Computed values

At the GGA-PBEsol level, rock-salt stannous selenide shows an atomic volume of 26.2 Å^3/atom. Measurements on it find a volume of 27.27 Å³/atom (diffraction).

According to DFT-LDA, ordered Sn₀.₃₇₅Si₀.₆₂₅ [No. 15] (-2.4% axial strain in the [100] direction) has an atomic volume of 23.7 Å^3/atom.

At the PBE+D3(BJ) level, WSSe [No. 6] shows an atomic volume of 18.7 Å^3/atom.

According to MACE-MPA-0 (machine-learned potential), Ag₂Al₂SeS₃ [No. 5] (+1.5% biaxial strain parallel to (001)) has an atomic volume of 22.9 Å^3/atom.

According to GGA-PBEsol, MgGaInO4 [Imma] has an atomic volume of 11.6 Å^3/atom.

At the GGA-PBEsol level, HfZrO4 [P21/m] shows an atomic volume of 10.9 Å^3/atom.

At the GFN1-xTB (tight binding) level, ordered Ge₀.₂Si₀.₈ [No. 160] (+0.75% biaxial strain parallel to (0001)) shows an atomic volume of 22.7 Å^3/atom.

At the DFT-LDA level, ilmenite TiFeO₃ (+2.4% biaxial strain parallel to (0001)) shows an atomic volume of 10.0 Å^3/atom. When unstrained TiFeO3 (R-3) is measured, the volume is 10.53 Å³/atom (diffraction).

According to PET-OMat-S (machine-learned potential), CdZn3S4 [Pm] (-2.4% biaxial strain in the (100) plane) has an atomic volume of 20.9 Å^3/atom.

According to PW91+SOC, CuSiSb₂ [No. 123] (at p = 4 GPa) has an atomic volume of 19.6 Å^3/atom.

According to rVV10, PbSiCTe [No. 160] has an atomic volume of 27.4 Å^3/atom.

According to MACE-MPA-0 (machine-learned potential), Rb₂Ca₂AsSb [No. 99] has an atomic volume of 37.4 Å^3/atom.

According to GGA-PBE, FeNiSi₂ [No. 4] (+3% axial strain in the [100] direction) has an atomic volume of 11.3 Å^3/atom.

At the SevenNet-l3i5 (machine-learned potential) level, Mn (elemental manganese) [No. 229] (remark: not the ground state) shows an atomic volume of 11.0 Å^3/atom. Measurements on Mn (I-43m) find a volume of 12.21 Å³/atom (298 K, diffraction).

According to PET-OMat-S (machine-learned potential), MoC (molybdenum monocarbide) [No. 156] (+1.5% biaxial strain parallel to (0001)) has an atomic volume of 12.1 Å^3/atom.

According to MACE-MPA-0 (machine-learned potential), HfMoN2 [P63/mmc] (at 4 GPa) has an atomic volume of 11.0 Å^3/atom.

According to GGA-PBEsol, BiInP₂ [No. 8] has an atomic volume of 24.9 Å^3/atom.

At the GGA-PBEsol level, TlP (thallium phosphide) [No. 221] shows an atomic volume of 21.2 Å^3/atom.

At the GGA-PBEsol level, ThCr2Si2-type BaPd₂As₂ (+3.6% biaxial strain parallel to (001)) shows an atomic volume of 21.4 Å^3/atom.

According to r²SCAN, Ti2VCu3 [P3m1] has an atomic volume of 13.6 Å^3/atom.

At the LDA+U level, CrMo₃O₁₂ [No. 6] shows an atomic volume of 11.6 Å^3/atom.

At the PET-OMat-S (machine-learned potential) level, zinc-blende GaN [F-43m] (at 10 GPa) shows an atomic volume of 11.1 Å^3/atom. In experiments on GaN (P63mc) at ambient pressure, the volume is 11.52 Å³/atom (diffraction).

At the MACE-MPA-0 (machine-learned potential) level, SrCaHf₂O₆ [No. 25] shows an atomic volume of 14.1 Å^3/atom.

At the MS2 level, In₃Ga₃NAs₅ [No. 6] (+1.6% axial strain in the [001] direction) shows an atomic volume of 23.3 Å^3/atom.

According to r2SCAN+SOC, BaSrHfSnO₆ [No. 47] (-0.8% axial strain in the [010] direction) has an atomic volume of 13.9 Å^3/atom.

At the MACE-MPA-0 (machine-learned potential) level, Zr₃CN₂ [No. 164] shows an atomic volume of 12.5 Å^3/atom.

According to GGA-PBE, BaAg₂Pb [No. 166] (-2% axial strain in the [0001] direction) has an atomic volume of 30.8 Å^3/atom.

According to PBE+D3(BJ)-ATM, SiC (carborundum) [No. 119] has an atomic volume of 10.5 Å^3/atom. In the lab, SiC (R3m) shows a volume of 10.34 Å³/atom (diffraction).

At the MACE-MPA-0 (machine-learned potential) level, hexagonal close-packed osmium (at p = 5 GPa) shows an atomic volume of 14.1 Å^3/atom. Experimentally, Os (P63/mmc) at ambient pressure has a volume of 13.99 Å³/atom (diffraction).

At the DFT-LDA level, ScN (scandium(III) nitride) [No. 194] (-1.5% biaxial strain parallel to (0001)) shows an atomic volume of 12.5 Å^3/atom. Measurements on unstrained ScN (Fm-3m) find a volume of 10.94 Å³/atom (diffraction).

At the PET-OMAD-S (machine-learned potential) level, hexagonal Laves phase TaCr₂ (-1.2% biaxial strain parallel to (11-20)) shows an atomic volume of 13.3 Å^3/atom. As measured, unstrained TaCr2 (P63/mmc) has a volume of 14.11 Å³/atom (diffraction).

According to PET-OMat-S (machine-learned potential), Ga₇P₃Sb₄ [No. 160] (+1% axial strain in the [0001] direction) has an atomic volume of 26.1 Å^3/atom.